{"compound": "Sn4CuPd2", "space_group": "R-3m", "system": "sheared by +5.4% between the [0001] and [1-100] axes", "method": "hybrid DFT (HSE06)", "density of states within about 0.2 eV of the Fermi level [states/eV per atom]": 0.294, "energy relative to the unstrained cell [meV/atom]": 7.644, "shear stress [GPa]": 2.110}
{"compound": "VTiHf2N", "space_group": "P4/mmm", "method": "SevenNet-0 (machine-learned potential)", "elastic constant C44 [GPa]": 42.32, "Poisson's ratio (Hill average)": 0.347, "longitudinal speed of sound in a polycrystal [km/s]": 4.841, "transverse speed of sound in a polycrystal [km/s]": 2.345, "elastic Debye temperature [K]": 306.3}
{"compound": "hexagonal Al4SiC4", "system": "(0001) in-plane biaxial strain of +1.5%", "method": "DD-PBE0", "calculated band gap [eV]": 1.97, "observed": "unstrained Al4SiC4 (hexagonal wurtzite-type Al4SiC4, P63mc): band gap 2.5 eV (phase modulated spectroscopic ellipsometry)"}
{"compound": "LaNbO4", "space_group": "P2/c", "method": "DFT (PBEsol)", "lowest optical phonon at the zone centre (negative if imaginary) [cm⁻¹]": 111.1, "mean electronic relative permittivity": 5.006, "long-wavelength refractive index (mean over directions)": 2.237, "observed": "LaNbO4 (fergusonite, C2/c): refractive index 2.187 (single crystal, greatest principal value)"}
{"compound": "AlBr2I", "space_group": "P-1", "system": "under 6 GPa", "method": "DD-PBE0", "calculated band gap [eV]": 4.01}
{"compound": "MnS", "space_group": "I-4m2", "method": "AM05", "largest spin moment on one atom [μB]": 3.874, "observed": "MnS (Fm-3m): ordered moment 4.54 μB (powder, for Mn, 4.2 K, neutron diffraction)"}
{"compound": "NbSc3O", "space_group": "Pm-3m", "method": "r2SCAN+D3(BJ)", "density of states within about 0.2 eV of the Fermi level [states/eV per atom]": 1.154}
{"compound": "Pd8CuCo", "space_group": "Cmmm", "method": "DFT (PBEsol)", "longitudinal speed of sound in a polycrystal [km/s]": 4.986, "transverse speed of sound in a polycrystal [km/s]": 2.386, "elastic Debye temperature [K]": 332.2}
{"compound": "Al5InAs4Sb2", "space_group": "P3m1", "method": "DFT (LDA)", "remark": "doubtful: it includes the strain energy of another functional's geometry", "formation energy [eV per atom]": -0.30}
{"compound": "VS", "space_group": "P-6m2", "method": "DFT (PBEsol)", "resistivity from phonons at 300 K (in the basal plane) [μΩ cm]": 17.36, "resistivity from phonons at 300 K (along c) [μΩ cm]": 9.581, "electron-phonon coupling constant λ": 0.270, "electrons' mean free path at 300 K [nm]": 6.823}
{"compound": "ordered Mg0.4Cd0.6S0.2Se0.8", "space_group": "R3m", "method": "rev-vdW-DF2", "calculated band gap [eV]": 0.97}
{"compound": "RhSrGe3", "space_group": "I4mm", "method": "DFT (PBEsol)", "formation energy [eV per atom]": -0.63}